First-principles data

(110) zinc-blende InP surface, 4.2-Å-thick slab | HSE06@PBE | ionization potential (IP): 5.8 eV [experiment: ionisation energy = 5.69 eV (zincblende, (110) face, 300 K, photoemission)]
orthorhombic GeS, two-dimensional crystal, 1 layer thick | PBE0@PBE | calculated minimum direct energy gap: 3.145 eV [experiment: bulk GeS (Pnma): smallest direct gap = 1.6 eV (single crystal, room-temperature absorption)]
(110) cubic TaC surface, 11.1-Å-thick slab | PBE | average DOS within approximately ±0.2 eV of the Fermi level: 0.374 states/eV per atom
(112̄0) rhombohedral MgLa₂TiO₆ surface (R3̄), 11.1-Å-thick slab | PBEsol | electron affinity χ: 2.9 eV
orthorhombic PtCuAl₄ (Cmme), substitutional iron impurity at the aluminum site (next to 11 Al and 4 Pt), on 1 of 24 sublattice sites | PBE | average DOS within approximately ±0.4 eV of the Fermi level: 0.427 states/eV per atom | electron spin polarization in an energy window around EF: -10.36 % | total spin moment per cell: 2.733 Bohr magnetons | maximum local spin moment: 2.777 Bohr magnetons
rhombohedral Zn₃S₂Te (R3) | Stillinger-Weber (force field) | Voigt–Reuss–Hill shear modulus: 35.44 GPa | Young's modulus (Voigt–Reuss–Hill average): 94.25 GPa | elastic stiffness coefficient c11: 156.5 GPa | elastic stiffness coefficient c12: 80.85 GPa | elastic stiffness coefficient c13: 58.13 GPa | elastic stiffness coefficient c33: 131.1 GPa
monoclinic Ge₃Bi₂Te₆ (Cm), substitutional indium impurity at the germanium site (site 2 of 3), on 1 of 9 sublattice sites | LDA (remark: doubtful: it includes the strain energy of another functional's geometry) | ΔE_sub: -0.4 eV
tetragonal SiC (I4̄m2), neutral antisite silicon on the carbon sublattice, 32-atom simulation cell, -1.2% equibiaxial strain parallel to (001) | PBE | mean outward displacement of first-shell atoms from the defect site: 0.257 Å | greatest distance moved by any host atom: 0.257 Å
(100) t-HfO₂ surface, 5.4-Å-thick slab | HSE06@PBE | calculated band gap: 4.2 eV [experiment: bulk HfO2 (phase not stated): band gap = 5.78 eV]
(001) monoclinic ordered Si₀.₅Ge₀.₅ surface (C2/c), slab thickness 13.9 Å, H-passivated | PBEsol | calculated minimum direct energy gap: 0.888 eV
(0001) A7 Sb surface, 7.4-Å-thick slab | PBE | surface energy: 0.2 J/m2
(112̄0) rhombohedral Ga₂NAs surface (R3m), 3.6-Å-thick slab | PET-MAD-S 1.6 (machine-learned potential) | surface energy: 0.2 J/m2
monoclinic WSSe (Cm), two-dimensional crystal, 1 layer thick | LAK (remark: doubtful) | electron affinity χ: 3.9 eV
monoclinic Bi₂Sb₂Se₃Te₃ (Pm) | HSE06@PBE | calculated band gap: 0.2 eV
corundum-type V₂O₃ (R3̄c) | PBE | lattice parameter along the a axis: 4.859 Å | lattice parameter c: 14.33 Å | volumetric mass density: 5.096 g/cm³ | ⟨dNN⟩: 1.972 Å | smallest interatomic separation: 1.972 Å [experiment: a = 4.954, c = 13.989 Å (295 K, powder XRD), density = 4.87 g/cm³ (corundum, given as specific gravity)]
Sc3Ga2N5 (I4/mmm), (110) surface, 4.4 Å film | PBE (remark: doubtful: it includes the strain energy of another functional's geometry) | surface energy: 1.0 J/m2
hexagonal HfWN₂ (P6̄) | LAK | average DOS within approximately ±0.4 eV of the Fermi level: 0.106 states/eV per atom
cubic Rb₂PbCl₆ (Fm3̄m), substitutional bismuth impurity at the lead site, on 1 of 4 sublattice sites | LDA (remark: doubtful: the moment doesn't fit the electron count, so bands are partly filled on this k-mesh) | calculated largest Eg near the Fermi energy: 2.786 eV | calculated highest occupied to lowest unoccupied eigenvalue gap: 0.000 eV
gamma-AlH₃ | PBE | average volume per atom: 10 Å3/atom [experiment: volume = 9.52 Å³/atom (293 K, diffraction)]
HfZrS₂Te₂, substitutional chlorine impurity at the sulfur site (next to 2 Hf and 1 Zr) in a sheet, on 1 of 12 sublattice sites | PBE (remark: doubtful) | WF: 4.6 eV
SnGeO4 (Cmmm), Cl substituting for O (next to 2 Ge and 1 Sn), 1 in 16 | r2SCAN+D3(BJ) | calculated largest Eg near the Fermi energy: 1.035 eV | calculated highest occupied to lowest unoccupied eigenvalue gap: 0.000 eV
InSe, two-dimensional crystal | PBEsol | calculated band gap: 1.6 eV
rhombohedral GeBiSbSe₄ (R3m) | r2SCAN+rVV10 (remark: doubtful: it includes the strain energy of another functional's geometry) | formation energy per atom: -0.3 eV/atom
3R-MoS₂, two-dimensional crystal, N = 2 layers | PBE (remark: doubtful) | electron affinity χ: 4.2 eV [experiment: MoS2 (P63/mmc): electron affinity = 4 eV]
trigonal Hg₃Zn₃Se₃Te₂S (P31m) | r2SCANh | calculated band gap: 0.8 eV
(010) orthorhombic NbMo surface (Cmmm), 13.8-Å-thick slab | optB88-vdW | WF: 4.7 eV
monoclinic TaPO₅ (C2/m) | PBE+U | average volume per atom: 13 Å3/atom [experiment: TaPO5 (P21/c): volume = 14.08 Å³/atom (diffraction)]
monoclinic GaAlB₂N₄ (Cm) | PBEsol | orientationally averaged effective hole mass (harmonic average): 0.690 mₑ | Voigt–Reuss–Hill shear modulus: 164.5 GPa | Young's modulus (Voigt–Reuss–Hill average): 407.5 GPa | Poisson's ratio νH in the Hill approximation: 0.239 | HV (empirical estimate): 24.84 GPa
orthorhombic LaLuZr₂O₇ (Imma) | r2SCAN+rVV10 (remark: doubtful) | orientationally averaged effective hole mass (harmonic average): 1.391 mₑ
BiSbS₃, two-dimensional crystal | RPBE | ionization potential (IP): 5.8 eV
PtNiCuAl3 (P4mm), neutral Pt vacancy, 24-atom cell, from the pure elements | MACE-MPA-0 (machine-learned potential) | defect formation enthalpy ΔHf: 1.6 eV
(110) tetragonal WGeSi surface (I4mm), 9.2-Å-thick slab | PET-OMat-S (machine-learned potential) | surface energy: 1.7 J/m2